DFT (r2SCAN) gives CdHg3STe3 in Amm2 (+2% biaxial strain in the (001) plane) a cell parameter a of 4.619 Å, a length of lattice vector b of 9.257 Å, a lattice parameter c of 12.45 Å, a density ρ of 7.045 g/cc, an average nearest-neighbor distance of 2.721 Å and a shortest center-to-vertex distance in the S coordination polyhedron of 2.630 Å. rigid-ion Morse (force field) predicts that n = 2 Ruddlesden–Popper Sr₃Ti₂O₇ ((100) in-plane biaxial strain of +1.5%) has a cell volume per atom of 13 Å3/atom. Experiment gives unstrained Sr3Ti2O7 (I4/mmm) a volume of 12.92 Å³/atom (diffraction). DFT (r2SCAN) gives Ag₂SnSSe₂ in Cmc2₁ (remark: doubtful: the gap is so narrow that the bands may be inverted) a directionally averaged hole effective mass (harmonic mean) of 1.198 mₑ. DFT (r2SCAN) gives Ta₂NbW₂V₄ in C2/m a calculated VBM–CBM gap of 0.0 eV.